DFT results

[HSE06+D3(BJ)] rhombohedral InGa3Te2Se2 (R3m), +1% (0001) biaxial strain (remark: without LO-TO splitting): highest phonon wavenumber at q = 0 (without LO–TO splitting) = 297 cm⁻¹
[r2SCAN meta-GGA] InGa2P3 (Cmc21), -1.2% biaxial strain in the (100) plane: unit-cell parameter a = 3.969 angstrom, lattice parameter b = 20.32 angstrom, unit-cell edge length c = 6.430 angstrom, crystal density = 4.448 g/cm3, mean nearest-neighbour distance = 2.373 angstrom, minimum first-shell distance around P = 2.336 angstrom
[GGA-PBEsol] tetragonal Y2BiO2 (I4/mmm), uniaxial strain ∥ [100]: +1.5%: minimum optical phonon frequency ω_min at the Γ point (imaginary modes negative) = 60.63 cm⁻¹
[HSE06 hybrid DFT] tetragonal CaPdGa2Si (I4mm): theoretical band gap = 0.0 eV
[MACE-MPA-0 (machine-learned potential)] L21 FeCo2Ge, uniaxial strain ∥ [111]: +0.8%: minimum optical phonon frequency ω_min at the Γ point (imaginary modes negative) = 183.9 cm⁻¹
[rVV10] BiIn2SbTe6 (Cm), +4.5% shear strain between [100] and [010]: minimum optical phonon frequency ω_min at the Γ point (imaginary modes negative) = 29.25 cm⁻¹
[HSE06 hybrid DFT] TaNbV4 (F-43m): theoretical band gap = 0.0 eV
[rVV10] monoclinic SbAsTe3 (Cm): formation energy = 0.0 eV/atom
[DFT-LDA] KSrHgSb (F-43m): theoretical band gap = 0.9 eV
[vdW-DF-C09] hexagonal FeNiP (P-62m): net magnetization = 0.4 μB/atom
[rSCAN] orthorhombic Hf2PdSi2 (Immm): electronic density of states near the Fermi level (within about 0.4 eV) = 0.502 states/eV per atom
[WC] LuIn (P4/mmm): theoretical band gap = 0.0 eV
[r2SCAN meta-GGA] rock-salt GaP: cell volume per atom = 17 Å³ per atom [lab value: GaP (F-43m): volume = 20.24 Å³/atom (diffraction)]
[SCC-DFTB (tight binding)] hcp Ag, applied [0001]–[11-20] shear of +6.75%: minimum optical phonon frequency ω_min at the Γ point (imaginary modes negative) = 36.58 cm⁻¹
[HSE06 hybrid DFT] orthorhombic Nb2Mo4RhPt (Pmmm): theoretical band gap = 0.0 eV
[PET-OMat-S+D3(BJ) (machine-learned potential)] LaSb2O4Cl (P4/mmm): minimum optical phonon frequency ω_min at the Γ point (imaginary modes negative) = 59.99 cm⁻¹